Calculated properties

[HSE06+D3] SiSSe (P21/c, #14): length of lattice vector a = 6.761 Å, unit-cell parameter b = 7.841 Å, unit-cell parameter c = 6.182 Å, mass per unit volume = 2.946 g/cc, average distance from each atom to its closest neighbor = 2.175 Å, interaxial angle β in the conventional cell = 106.8 degrees; vs observed: SiSSe (phase not stated): density = 2.67 g/cm³ (orthorhombic, shock-synthesised, X-ray density)
[r²SCAN] LiY2Cu2 (P4/mbm, #127), at 2 GPa: length of lattice vector a = 7.565 Å, unit-cell parameter c = 3.606 Å, mass per unit volume = 5.019 g/cc, average distance from each atom to its closest neighbor = 2.782 Å, minimum distance from Li to its nearest neighbors = 3.010 Å, maximum first-shell bond length around lithium = 3.606 Å
[rev-vdW-DF2] CuSnZn2O4 (Imm2, #44): length of lattice vector a = 5.542 Å, unit-cell parameter b = 5.545 Å, unit-cell parameter c = 8.225 Å, mass per unit volume = 4.954 g/cc, average distance from each atom to its closest neighbor = 2.010 Å, minimum distance from O to its nearest neighbors = 1.963 Å
[PBE+U] Co3ZnMn8O16 (P-4m2): length of lattice vector a = 6.218 Å, unit-cell parameter c = 8.069 Å
[r²SCAN] Hf4BP3 (Pm-3m, #221), at 3 GPa: length of lattice vector a = 5.101 Å, mass per unit volume = 10.23 g/cc, average distance from each atom to its closest neighbor = 2.551 Å, minimum distance from P to its nearest neighbors = 2.551 Å, maximum first-shell bond length around phosphorus = 2.551 Å, relative change in volume ΔV/V0 = -1.788 %
[r²SCAN] V5Ga4 (I4/mmm, #139), +2.25% biaxial strain in the (001) plane: length of lattice vector a = 8.780 Å, unit-cell parameter c = 3.328 Å, mass per unit volume = 6.908 g/cc, average distance from each atom to its closest neighbor = 2.580 Å, minimum distance from V to its nearest neighbors = 2.552 Å, maximum first-shell bond length around vanadium = 3.022 Å
[HSE06+D3] ZrSnTe4 (Cmc21, #36): length of lattice vector a = 4.056 Å, unit-cell parameter b = 16.63 Å, unit-cell parameter c = 11.36 Å, mass per unit volume = 6.245 g/cc, average distance from each atom to its closest neighbor = 2.815 Å, minimum distance from Te to its nearest neighbors = 2.715 Å
[HSE06] Te2SeSO8 (Cm, #8): length of lattice vector a = 13.15 Å, unit-cell parameter b = 6.638 Å, unit-cell parameter c = 4.517 Å, mass per unit volume = 4.383 g/cc, average distance from each atom to its closest neighbor = 1.703 Å, interaxial angle β in the conventional cell = 108.2 degrees
[r2SCAN+rVV10] SnTaMoS6 (P3m1, #156), at 3 GPa: length of lattice vector a = 3.405 Å, unit-cell parameter c = 16.92 Å, mass per unit volume = 5.746 g/cc, average distance from each atom to its closest neighbor = 2.470 Å, minimum distance from S to its nearest neighbors = 2.439 Å, maximum first-shell bond length around sulfur = 2.501 Å
[r²SCAN] A15 Ti3Ir (Pm-3n): length of lattice vector a = 4.996 Å, mass per unit volume = 8.944 g/cc, average distance from each atom to its closest neighbor = 2.572 Å, minimum distance from Ti to its nearest neighbors = 2.498 Å, maximum first-shell bond length around titanium = 3.059 Å; vs observed: a = 5 Å (A15)
[r²SCAN] Sr3Hg2P4 (C2/m, #12), +1% biaxial strain in the (010) plane: length of lattice vector a = 16.34 Å, unit-cell parameter b = 4.365 Å, unit-cell parameter c = 6.885 Å, mass per unit volume = 5.762 g/cc, average distance from each atom to its closest neighbor = 2.706 Å, minimum distance from P to its nearest neighbors = 2.234 Å
[r²SCAN] BaLuAgS3 (Cmcm), -1% biaxial strain in the (001) plane: length of lattice vector a = 4.039 Å, unit-cell parameter b = 13.55 Å, unit-cell parameter c = 10.28 Å, mass per unit volume = 6.096 g/cc, average distance from each atom to its closest neighbor = 2.630 Å, minimum distance from Ag to its nearest neighbors = 2.479 Å
[HSE06+D3] α-carbon tetrafluoride: length of lattice vector a = 8.515 Å, unit-cell parameter b = 4.311 Å, unit-cell parameter c = 8.393 Å, mass per unit volume = 2.178 g/cc, average distance from each atom to its closest neighbor = 1.326 Å, interaxial angle β in the conventional cell = 119.4 degrees; vs observed: a = 8.435, b = 4.32, c = 8.48 Å (diffraction, on the paper's own axes)
[r²SCAN] Ti2Cu3Ag3 (Pmm2, #25), +2.4% biaxial strain in the (001) plane: length of lattice vector a = 4.587 Å, unit-cell parameter b = 5.840 Å, unit-cell parameter c = 4.566 Å, mass per unit volume = 8.282 g/cc, average distance from each atom to its closest neighbor = 2.662 Å, minimum distance from Ti to its nearest neighbors = 2.672 Å
[HSE06+D3] CO2 (Pbcn): length of lattice vector a = 4.860 Å, unit-cell parameter b = 6.420 Å, unit-cell parameter c = 5.949 Å, mass per unit volume = 1.575 g/cc, average distance from each atom to its closest neighbor = 1.162 Å, minimum distance from C to its nearest neighbors = 1.162 Å; vs observed: CO2 (solid, Pa-3): density = 1564 kg/m³, or 1.564 g/cm³ (194.75 K, solid at sublimation point)
[r²SCAN] VPd2Au (P4/mmm, #123): length of lattice vector a = 2.762 Å, unit-cell parameter c = 7.897 Å, mass per unit volume = 12.70 g/cc, average distance from each atom to its closest neighbor = 2.674 Å, shortest distance between gold and a neighbouring atom = 2.762 Å